DFT results

Calculations on a neutral Se vacancy (site 1 of 2) in SnSSe in R3m (24-atom cell) with r2SCAN+D3(BJ)-ATM yield a calculated largest spacing between adjacent energy levels near the Fermi level of 0.586 eV and a calculated energy of the lowest unoccupied state relative to the highest occupied state of 0.586 eV. Measurements on SnSSe (alloy, P-3m1) find a band gap of 1.59 eV (nanostructure, diffuse reflectance).
Calculations on the (100) surface plane of YPd₂Sn₂ in No. 129 (8.8 Å film) with DFT-HSE06 yield a density of states N(E) averaged over approximately E_F ± 0.2 eV of 0.403 states/eV per atom.